[GGA-PBEsol] Pd5PtGe3 (Amm2): mean atomic volume = 14.8 Å³ per atom
[PET-OMAD-S+D3(BJ) (machine-learned potential)] CdHgSSe (P3m1): mean atomic volume = 25.9 Å³ per atom
[GGA-PBE] MoGaSi (P3212): mean atomic volume = 14.5 Å³ per atom
[Stillinger-Weber (force field)] ordered Zn0.5Cd0.5S0.75Se0.25 (Cm): mean atomic volume = 22.9 Å³ per atom
[GGA-PBEsol] SrPbHfZrO6 (R3m): mean atomic volume = 14.2 Å³ per atom
[SevenNet-l3i5 (machine-learned potential)] zinc-blende BP (F-43m): mean atomic volume = 11.7 Å³ per atom [expt.: volume 11.68 Å³/atom (diffraction)]
[r2SCAN+D3(BJ)-ATM] FeSi-type RuSi (P213): mean atomic volume = 12.9 Å³ per atom
[GGA-PBEsol] ordered Hf0.5Zr0.5C (P4/mmm): mean atomic volume = 12.5 Å³ per atom